Simulation summary

Crystal, Symmetry, System, Functional, Remark, Result, lab value
Ga₃Sn, -, "(010) surface slab, about 8 Å thick, orientation given in the ordered crystal's axes, with zinc in place of the outermost tin", PBEsol, -, work function φ 4.28 eV, -
CuPt-ordered GaAlAs₂, "R3m, rhombohedral", "(112̄0) surface plane, 4.0 Å thick layer", HSE06@PBE, -, electron affinity 3.43 eV, -
beta-Ge₃N₄, "P6₃/m, hexagonal", "S(N) defect (site 1 of 2), 1 of 16 replaced", PBE, doubtful, substitutional energy 2.35 eV, -
ZrNb2CN2, Immm, "(010) surface, 9.0 Å film", r2SCAN, "doubtful: the k-mesh, or the interpolation on it, may be too coarse", work function φ 2.73 eV, -
α-SnSe, "Pnma, orthorhombic", "two-dimensional (2D) nanosheet, 3-layer stack", WC, -, electron affinity 3.67 eV, "SnSe (orthorhombic (GeS-type, Pnma)): electron affinity 4.03 eV ((100) face, photoemission plus optical absorption)"
tetragonal WSi₂, "I4/mmm, tetragonal", "(001) surface plane, 15.6 Å thick layer", PBE, -, work function φ 4.54 eV, WSi2 (I4/mmm): work function 4.62 eV
Al₂CS, "R3m, rhombohedral", -, r2SCAN, -, atomic volume 15.4 A^3/atom, -
Ag₂As₂S₃TeSe₂, "Cm, monoclinic", -, HSE03, -, calculated VBM–CBM gap 0.61 eV, -